At the r2SCAN meta-GGA level, scheelite zirconium orthogermanate shows a volume of 10.5 Å³ per atom. In experiments on it, the volume is 10.41 Å³/atom (diffraction).
At the HSE06 hybrid DFT level, Sc3Ga5O12 (space group Ia-3d) shows a volume of 10.7 Å³ per atom.
At the r2SCAN meta-GGA level, Au9Zn4 (space group I4/m) shows a volume of 16.4 Å³ per atom.
At the r2SCAN+rVV10 level, Zr4GaP (space group P4/mcc, No. 124) shows a volume of 19.2 Å³ per atom.
According to r2SCAN+rVV10, Tl2TeS4 (space group P2_1/c, No. 14) has a volume of 29.2 Å³ per atom.
At the r2SCAN meta-GGA level, DyGa (space group Cmcm, No. 63) shows a volume of 23.6 Å³ per atom. In experiments on it, the volume is 24.02 Å³/atom (diffraction).
At the r2SCAN meta-GGA level, ilmenite-type magnesium metastannate shows a volume of 11.3 Å³ per atom.
At the r2SCAN meta-GGA level, La3Au7Ge4 (space group C2/m, No. 12) shows a volume of 21.0 Å³ per atom.
According to r2SCAN+rVV10, rhombohedral BiAlO3 has a volume of 11.0 Å³ per atom.
At the r2SCAN meta-GGA level, Ag4O3 (space group I4_1/amd, No. 141) shows a volume of 16.1 Å³ per atom.
At the r2SCAN meta-GGA level, ThCu3 (space group Cmcm) shows a volume of 16.9 Å³ per atom.
According to r2SCAN meta-GGA, CaAg4Al (space group Cmmm, No. 65) has a volume of 20.1 Å³ per atom.
At the r2SCAN meta-GGA level, SrNd63 (space group Fm-3m) shows a volume of 35.7 Å³ per atom.
According to r2SCAN meta-GGA, GdCo2Ni2B (space group Cmm2, No. 35) has a volume of 12.3 Å³ per atom.
According to r2SCAN meta-GGA, Ni2Ga (space group P6_3/mmc, No. 194) has a volume of 11.4 Å³ per atom.
At the r2SCAN meta-GGA level, Th4C2O (space group R-3m, No. 166) shows a volume of 20.8 Å³ per atom.
At the r2SCAN meta-GGA level, Th3Tl5 (space group Cmcm, No. 63) shows a volume of 28.5 Å³ per atom.
At the HSE06 hybrid DFT level, Sr3CaCl4F4 (space group P4mm, No. 99) shows a volume of 19.4 Å³ per atom.
According to r2SCAN+rVV10, GdAg3Te3 (space group R-3, No. 148) has a volume of 27.3 Å³ per atom.
According to HSE06 hybrid DFT, Cd4ZnTe5 (space group R3m, No. 160) has a volume of 34.1 Å³ per atom.
According to r2SCAN meta-GGA, FeIr3 (space group I4/mmm) has a volume of 14.2 Å³ per atom.
According to r2SCAN meta-GGA, Rb2Ir3O8 (space group R-3m, No. 166) has a volume of 16.2 Å³ per atom.
According to r2SCAN+U, NiAlW2O8 (space group P1) has a volume of 10.3 Å³ per atom.
According to DFT (PBEsol), NbCoBe (space group Imma, No. 74) has a volume of 11.6 Å³ per atom.